DFT results

* Bi<sub>2</sub>FeGaO<sub>6</sub> [R3]: MACE-MPA-0 (machine-learned potential) (remark: without LO-TO splitting) highest-frequency Γ mode without LO–TO splitting 598 1/cm
* Zn<sub>2</sub>HgSeTe<sub>2</sub> [P3m1]: DFT (PBEsol) (remark: without LO-TO splitting) highest-frequency Γ mode without LO–TO splitting 192 1/cm
* CsCl-type rubidium bromide, +2.25% axial strain in the [110] direction: SevenNet-l3i5+D3(BJ) (machine-learned potential) (remark: without LO-TO splitting) highest-frequency Γ mode without LO–TO splitting 81 1/cm [expt.: RbBr (Fm-3m): highest zone-centre phonon = 88 cm⁻¹ (film, far-infrared transmission)]
* TiO<sub>2</sub> (titania) [P3<sub>1</sub>21]: DFT (PBEsol) (remark: without LO-TO splitting) highest-frequency Γ mode without LO–TO splitting 975 1/cm [expt.: TiO2 (rutile, P42/mnm): highest zone-centre phonon = 826 cm⁻¹ (single crystal, B2g mode)]
* Mg<sub>6</sub>Zn<sub>2</sub>AlN [P4/mmm]: DFT (PBE) (remark: without LO-TO splitting) highest-frequency Γ mode without LO–TO splitting 659 1/cm
* Ba<sub>2</sub>TiSnO<sub>6</sub> [Fm-3m], under 4 GPa: PET-OMat-S (machine-learned potential) (remark: without LO-TO splitting) highest-frequency Γ mode without LO–TO splitting 740 1/cm
* BaSrZr2Te6 [P-6m2]: DFT (PBE) (remark: without LO-TO splitting) highest-frequency Γ mode without LO–TO splitting 230 1/cm
* SnSiO<sub>4</sub> [Cmmm]: DFT (PBE) (remark: without LO-TO splitting) highest-frequency Γ mode without LO–TO splitting 807 1/cm
* Heusler TiFe<sub>2</sub>Sn, biaxially strained by -2.4% in the (001) plane: DFT (PBEsol) (remark: without LO-TO splitting) highest-frequency Γ mode without LO–TO splitting 293 1/cm
* RbMg<sub>2</sub>AsSe [I-4m2], biaxially strained by -1.5% in the (001) plane: PBE+D3(BJ) (remark: without LO-TO splitting) highest-frequency Γ mode without LO–TO splitting 326 1/cm
* NbAs (niobium arsenide) [I4<sub>1</sub>md]: DFT (PBE) (remark: without LO-TO splitting) highest-frequency Γ mode without LO–TO splitting 258 1/cm [expt.: highest zone-centre phonon = 268 cm⁻¹ (at room temperature, by Raman spectroscopy, on a single crystal)]
* YIn<sub>2</sub>AlN<sub>4</sub> [Pmm2]: PET-OMat-S (machine-learned potential) (remark: without LO-TO splitting) highest-frequency Γ mode without LO–TO splitting 612 1/cm
* YSc<sub>4</sub>N<sub>5</sub> [I4/m]: r2SCAN meta-GGA (remark: without LO-TO splitting) highest-frequency Γ mode without LO–TO splitting 578 1/cm
* YSc2N3 [Immm]: PET-OMAD-S (machine-learned potential) (remark: without LO-TO splitting) highest-frequency Γ mode without LO–TO splitting 552 1/cm
* TiWAl<sub>6</sub> [P4/mmm], biaxially strained by -2.4% in the (001) plane: PET-OMAD-S (machine-learned potential) (remark: without LO-TO splitting) highest-frequency Γ mode without LO–TO splitting 401 1/cm
* YScAl2O6 [P-3m1]: r2SCAN meta-GGA (remark: without LO-TO splitting) highest-frequency Γ mode without LO–TO splitting 838 1/cm